Compound  Space group  System  Method  Remark  Result  experiment
Y3Pd3ZnCd2  Amm2  -  r2SCAN  -  average distance from Cd to its 4 nearest neighbors 2.834 angstrom  -
InGa3Al2As6  P1  neutral aluminum vacancy (V(Al)), 36 atoms per supercell  HSE06  -  calculated gap between the highest occupied and lowest unoccupied levels 0.000 eV  -
La2In  Pnma  (001) surface, 19.5 Å film  r2SCAN  -  workfunction 3.2 eV  -
Sc3Cu4Sn2  P31m  platinum substitutional on copper (Pt(Cu)) (9-fold site), 1/12 substitution  r2SCAN  -  density of states N(E) averaged over approximately EF ± 0.4 eV 0.554 states/eV per atom  -
AlB7N4P4  Cm  2D form, 2-layer-thick film  r2SCAN+D4  -  density of states N(E) averaged over approximately EF ± 0.2 eV 0.048 states/eV per atom  -
BiAsSe3  -  neutral Se vacancy (next to 3 Bi) in a sheet, 45-atom cell  WC  -  E_vac − E_VBM 5.2 eV  -
MoWVSnS8  Cm  -  r2SCAN+D3(BJ)  -  calculated density 5.153 g/cc; mean NN distance 2.416 angstrom; unit-cell edge length a 25.06 angstrom; unit-cell parameter b 3.268 angstrom; cell parameter along the c axis 5.705 angstrom; lattice angle β of the conventional cell 103.1 deg  -
SrAu2SiSe4  I222  (010) surface, d_slab = 19.3 Å  r2SCAN  -  E_vac − E_CBM 3.9 eV  -
In4NAs3  P21  -  r2SCAN  -  unit-cell edge length a 7.134 angstrom; unit-cell parameter b 7.126 angstrom; cell parameter along the c axis 7.149 angstrom  -
SnSSe  P3m1  neutral selenium-on-sulfur antisite (Se(S)) (site 3 of 4), 36 atoms per supercell  GW (G0W0 from PBE)  -  calculated maximum gap around the Fermi energy 1.068 eV; calculated gap between the highest occupied and lowest unoccupied levels 1.068 eV  SnSSe (alloy, P-3m1): band gap = 1.59 eV (nanostructure, diffuse reflectance)
TaSnS2Se2  P-3m1  neutral tantalum vacancy (V(Ta)), 24 atoms per supercell  r2SCAN+D3(BJ)  -  average outward displacement of the defect's nearest neighbors -0.037 angstrom; largest displacement magnitude among host-lattice atoms 0.101 angstrom  -
AgP2VS6  -  Sb substituting for P in a sheet, 1 in 4  TASK  not the ground state  net spin magnetic moment per cell 4 μ_B; largest single-site spin moment (m_max) 2.124 μ_B  -